{"formula": "β-chromium arsenate", "case": "O 1s core level, reference: IrO2, in space group 136", "xc": "r2SCAN", "binding energy EB (E_VBM = 0) [eV]": 529.91, "chemical shift of the core level [eV]": -0.09, "initial-state shift [eV]": -1.80, "screening correction to the initial-state core-level shift [eV]": 1.71}
{"formula": "LaMg7Zn5", "sg": "Imm2", "xc": "r2SCAN", "electrical resistivity along the a axis at 300 K [μΩ cm]": 8.7, "300 K resistivity in the b direction [μΩ cm]": 20, "resistivity ρc at T = 300 K [μΩ cm]": 21}
{"formula": "Ag2BeSiS4", "sg": "I-4", "case": "at 300 K", "xc": "r2SCAN", "frequency below which phonons contribute 50% of κL in 100 nm grains [1/cm]": 49, "frequency below which phonons contribute 90% of κL in 100 nm grains [1/cm]": 238}
{"formula": "C₁₀H₈AgN₃O₂", "sg": "P2/c", "case": "holes", "xc": "r²SCAN+SOC", "remark": "The undoped crystal's own electrons and holes change the coefficient by 10 μV/K or more up to 10¹⁹ per cm³ at 900 K, and the second set's often at heavier doping and lower temperature too. Those values hang on the gap, and on giving electrons and holes the same relaxation time. r2SCAN usually makes a gap too narrow. HSE06 gives these bands a gap of 2.16 eV", "thermoelectric power at 300 K and a carrier density of 1e+18 cm⁻³ [μV K⁻¹]": 681, "thermoelectric power at 300 K and a carrier density of 1e+19 cm⁻³ [μV K⁻¹]": 482, "thermoelectric power at 300 K and a carrier density of 1e+20 cm⁻³ [μV K⁻¹]": 286, "thermoelectric power at 300 K and a carrier density of 1e+21 cm⁻³ [μV K⁻¹]": 103}
{"formula": "BaAgTeF", "sg": "P4/nmm", "case": "holes", "xc": "r²SCAN+SOC", "thermoelectric power at 900 K and a carrier density of 1e+18 cm⁻³ [μV K⁻¹]": 614, "thermoelectric power at 900 K and a carrier density of 1e+19 cm⁻³ [μV K⁻¹]": 416, "thermoelectric power at 900 K and a carrier density of 1e+20 cm⁻³ [μV K⁻¹]": 224, "thermoelectric power at 900 K and a carrier density of 1e+21 cm⁻³ [μV K⁻¹]": 91}
{"formula": "Sr₅CaAl₂O₈F₂", "sg": "Fmm2", "case": "holes", "xc": "r²SCAN+SOC", "maximum PF/τ at 300 K [×10¹⁰ W/(m K² s)]": 17, "maximum PF/τ at 600 K [×10¹⁰ W/(m K² s)]": 29, "maximum PF/τ at 900 K [×10¹⁰ W/(m K² s)]": 33}
{"formula": "NaV(SO₄)₂", "sg": "C2/m", "xc": "r²SCAN+U and HSE06", "ε∞": 2.70, "phonon contribution to the static permittivity": 4.73, "refractive index": 1.64, "birefringence Δn": 0.112, "sub-bandgap reflectance": 0.059, "electronic contribution to the polarizability [Å³ per formula unit]": 12.8}
{"formula": "SrCa3Mn2O8", "sg": "P4mm", "xc": "r²SCAN+U and HSE06", "ε∞": 4.95, "phonon contribution to the static permittivity": 18.4, "refractive index": 2.22, "birefringence Δn": 0.046, "sub-bandgap reflectance": 0.144, "electronic contribution to the polarizability [Å³ per formula unit]": 22.5}
{"formula": "Sc4RuZnGa2", "sg": "R-3m", "xc": "r2SCAN", "ρ(300 K) [μΩ cm]": 38.0}
{"formula": "CePt3Al2", "sg": "P6/mmm", "xc": "r2SCAN", "atomic volume [Å3/atom]": 18.0, "experimental value": "volume = 17.75 Å³/atom (diffraction)"}
{"formula": "Ba2SiTe2S2", "sg": "P21/m", "xc": "HSE06", "ε∞": 5.38, "refractive index": 2.32, "birefringence Δn": 0.100, "sub-bandgap reflectance": 0.158, "electronic contribution to the polarizability [Å³ per formula unit]": 31.1}
{"formula": "LiAuF₄ (lithium tetrafluoroaurate)", "sg": "C2/c", "xc": "r2SCAN", "highest longitudinal-optic (LO) polar mode frequency [1/cm]": 642}